We ran rSCAN on rock salt scandium nitride (Fm$\bar{3}$m, No. 225) (at 10 GPa) and found that its average volume per atom is 10.9 Å3/atom. When ScN (Fm-3m) at ambient pressure is measured, the volume is 10.94 Å³/atom (diffraction).
We ran PBEsol on In8P3As5 (Pm) and found that its average volume per atom is 27.2 Å3/atom.
We ran PBE on low cristobalite (silica) and found that its average volume per atom is 13.5 Å3/atom. In the lab, it shows a volume of 14.40 Å³/atom (338 K, diffraction).
We ran PBE on ZnSnAs2 (R3m) and found that its average volume per atom is 26.2 Å3/atom. As measured, ZnSnAs2 (I-42d) has a volume of 25.04 Å³/atom (diffraction).
When CaCr3Ni4O12 (Im-3) is calculated with PBE+U, the average volume per atom is 10.0 Å3/atom.
When SrSnO$_2$ (P4mm, No. 99) is calculated with PBE (remark: doubtful: it relaxed to a cell whose proportions differ from the given one's by over 8%), the average volume per atom is 18.7 Å3/atom.
We ran PBE on rock salt lanthanum monosulfide (at 3 GPa) and found that its average volume per atom is 24.6 Å3/atom. When LaS (Fm-3m) at ambient pressure is measured, the volume is 24.24 Å³/atom (diffraction).
When cubic perovskite lead metastannate is calculated with CHGNet 0.3.0 (machine-learned potential), the average volume per atom is 14.1 Å3/atom. As measured, PbSnO3 (Fd-3m) has a volume of 15.39 Å³/atom (diffraction).
When tetragonal tin monoxide (+2.4% biaxial strain in the (001) plane) is calculated with PBE+D3, the average volume per atom is 19.0 Å3/atom. Measurements on unstrained SnO (P4/nmm) find a volume of 17.46 Å³/atom (diffraction).
We ran r2SCAN on GaAlP$_2$ (R3m, No. 160) (at 1.5 GPa) and found that its average volume per atom is 20.3 Å3/atom.
We ran GFN1-xTB (tight binding) on Sn (P63/mmc) and found that its average volume per atom is 34.5 Å3/atom. Measurements on Sn (I41/amd) find a volume of 27.06 Å³/atom (298 K, diffraction).
When K$_2$W$_3$O$_9$ (P$\bar{3}$m1, No. 164) (-1% uniaxial strain along [11-20]) is calculated with PBEsol, the average volume per atom is 12.5 Å3/atom.
When Eu$_3$Au$_4$Sn$_4$ (I$\bar{4}$3m, No. 217) is calculated with PBE+U, the average volume per atom is 28.7 Å3/atom.
We ran PBEsol on NaPb (P4/mmm, No. 123) and found that its average volume per atom is 27.4 Å3/atom. Measurements on NaPb (I41/acd) find a volume of 31.04 Å³/atom (diffraction).
When GaIn3PAs3 (Amm2) is calculated with PET-MAD-S 1.6 (machine-learned potential), the average volume per atom is 26.3 Å3/atom.
We ran GFN1-xTB (tight binding) on Sn$_2$Si$_5$Ge$_7$ (Imm2, No. 44) (Imm2 order with 43% unlike pairs) and found that its average volume per atom is 24.3 Å3/atom.
When boron phosphide (P$\bar{6}$m2, No. 187) (+1% biaxial strain in the (0001) plane) is calculated with LDA, the average volume per atom is 15.8 Å3/atom. Measurements on unstrained BP (F-43m) find a volume of 11.68 Å³/atom (diffraction).
When Sc$_3$Al$_2$BN$_6$ (P3m1, No. 156) is calculated with PET-OMAD-S (machine-learned potential), the average volume per atom is 11.6 Å3/atom.
We ran PBEsol on MgZn5Se6 (Pmm2) and found that its average volume per atom is 23.0 Å3/atom.
We ran PBE on Hf$_3$TiO$_8$ (Cmmm, No. 65) and found that its average volume per atom is 10.6 Å3/atom.
When MgCd$_3$Zn$_3$Se$_7$ (R3m, No. 160) (+4.5% biaxial strain in the (0001) plane) is calculated with PET-OMat-S (machine-learned potential), the average volume per atom is 28.3 Å3/atom.
When Ba$_2$ZrPbO$_6$ (P4/mmm, No. 123) is calculated with r2SCAN, the average volume per atom is 15.3 Å3/atom.
We ran PET-OMat-S (machine-learned potential) on FeNiGe$_2$ (Pmc2$_1$, No. 26) (-2.25% biaxial strain in the (001) plane) and found that its average volume per atom is 13.1 Å3/atom.
When LiFeSbO4 (Imma) is calculated with PBE+U, the average volume per atom is 12.2 Å3/atom.